Calculated properties

PtCoSi2 [Pmc21, No. 26] by PET-OMat-S (machine-learned potential) => formation energy -0.62 eV per atom
Bi2SbGaTe6 [Cm] by PET-OMat-S (machine-learned potential) (remark: doubtful: it includes the strain energy of another functional's geometry) => formation energy -0.17 eV per atom
TaWMo2 [Fm-3m] by PBE => density of states within about 0.4 eV of the Fermi level 0.476 states/eV per atom
Sb4S3Te3 [Cm, No. 8], freestanding sheet, 2 layers by PBE+D3(BJ) => hole mass (harmonic mean over directions) 0.459 m_e
InAlSc2N4 [P2/m, No. 10], Sn_Al, 1 in 4 by SevenNet-l3i5 (machine-learned potential) => substitution energy 2.90 eV
NbVSe4 [P-6m2, No. 187], v_Se^0 (next to 3 V), 24-atom cell, from the pure elements by PBE+D3(BJ) => formation energy 2.08 eV
V2Nb3TaC6 [C2/m, No. 12] by PET-MAD-S 1.6 (machine-learned potential) => volume 10.6 Å³ per atom
In4Se3S [C2/m, No. 12], freestanding sheet, 1 layer by r2SCAN+D4 (remark: doubtful: it includes the strain energy of another functional's geometry) => formation energy -0.64 eV per atom
CdPbTe2 [R-3m, No. 166] by PBE => lowest optical phonon at the zone centre (negative if imaginary) 35.31 cm⁻¹
InSc3YN5 [Cm, No. 8], V_Sc^0 (site 2 of 3), 30-atom cell, from the pure elements by PBEsol => formation energy 9.43 eV
WHfLiNaO6 [R3, No. 146] by PET-OMat-S (machine-learned potential) => shear modulus (Hill average) 78.03 GPa, Young's modulus (Hill average) 189.2 GPa, elastic constant C11 210.9 GPa, elastic constant C12 38.86 GPa, elastic constant C13 69.19 GPa, elastic constant C33 214.1 GPa
wurtzite InN [P63mc] by HSE03 => calculated widest gap near the Fermi level 0.396 eV, calculated gap between filled and empty levels 0.396 eV; vs observed: band gap = 0.7 eV (photoluminescence)
magnesia (MgO), (001) face, 4.2 Å film by HSE06 => electron affinity 1.62 eV; vs observed: MgO (Fm-3m): electron affinity = 1 eV
Nb2TaC3 [Immm, No. 71] by PBE => volume 11.2 Å³ per atom
rhombohedral HgK4P2 [R-3m], rubidium at the potassium position (10-fold site), 1 of 16 replaced by PBEsol+D3 => calculated widest gap near the Fermi level 0.916 eV, calculated gap between filled and empty levels 0.916 eV
MoTa2 [Fmmm, No. 69], (001) face, 20.4 Å film by EAM (force field) => surface energy 2.13 J/m²
oP10-iron tetraboride, (010) face, 5.3 Å film by WC (remark: doubtful: it includes the strain energy of another functional's geometry) => surface energy 4.03 J/m²
PdFeZrSi2 [I-4m2, No. 119], (100) face, 3.9 Å film by PBEsol (remark: doubtful: it includes the strain energy of another functional's geometry) => surface energy 2.25 J/m²
Bi2MnTe4 [R-3m, No. 166], V_Mn^0, under +3% of biaxial strain in the (0001) plane, 28-atom cell, from the pure elements by rev-vdW-DF2 => formation energy 0.24 eV
Mn2SrBaO6 [P-6m2, No. 187] by HSE06 (remark: not the ground state) => magnetic moment 0.60 μB per atom
InGa2Al3N6 [P3m1], Pb substituting for Al (site 1 of 3), 1 in 9 by PBE => calculated widest gap near the Fermi level 0.534 eV, calculated gap between filled and empty levels 0.000 eV
PtRbCsI6 [F-43m, No. 216] by r2SCAN => volume 42.0 Å³ per atom
Ti6CN5 [P2/m, No. 10], P_N (site 3 of 3), 20% P by PBEsol => density of states within about 0.4 eV of the Fermi level 0.417 states/eV per atom
Ni3Pd2Pt3Si4 [Pm, No. 6], As_Si (next to 2 Ni, 1 Pd and 4 Pt), 1 in 8 by LDA (remark: doubtful: the average over energy may be far from the value at the Fermi level itself, and can even change the other way) => density of states within about 0.4 eV of the Fermi level 0.237 states/eV per atom
germanium diselenide (GeSe2) [P-3m1, No. 164], freestanding sheet, 1 layer by PBE => calculated band gap 0.00 eV; vs observed: bulk GeSe2 (amorphous): optical gap = 2.18 eV (298 K, Tauc gap)
Cu2AgCo [P-6m2, No. 187], (11-20) face, 3.9 Å film by r2SCAN => density of states within about 0.2 eV of the Fermi level 0.405 states/eV per atom, spin polarisation near the Fermi level -37.50 %, largest spin moment on one atom 2.003 μB
GeBiSbTe4, freestanding sheet by PBEsol => electron affinity 4.33 eV
PbSnO2 [I-4m2] by rVV10 => formation energy -1.35 eV per atom
C15 Laves phase V2Ta, H_i^0, 24-atom cell by r2SCAN+SOC => density of states within about 0.4 eV of the Fermi level 1.130 states/eV per atom
B2 LiMg [Pm-3m] by PBEsol => volume 19.9 Å³ per atom
ZrHfSi2O8 [I-4m2, No. 119], Fe_Si (site 2 of 2), 1 in 6 by PBEsol+U (remark: doubtful) => net spin moment of the cell 4 μB, largest spin moment on one atom 3.627 μB
GaAlIn2O6 [R3, No. 146] by PBE => volume 11.3 Å³ per atom